HSE predicts that gallium(III) nitride (GaN) has a volume of 11.4 Å³ per atom. Measurements on it find a volume of 11.52 Å³/atom (diffraction).
Tersoff (force field) gives Ge₃Si [P4̄m2, No. 115] (+1.5% axial strain in the [001] direction) a volume of 22.1 Å³ per atom.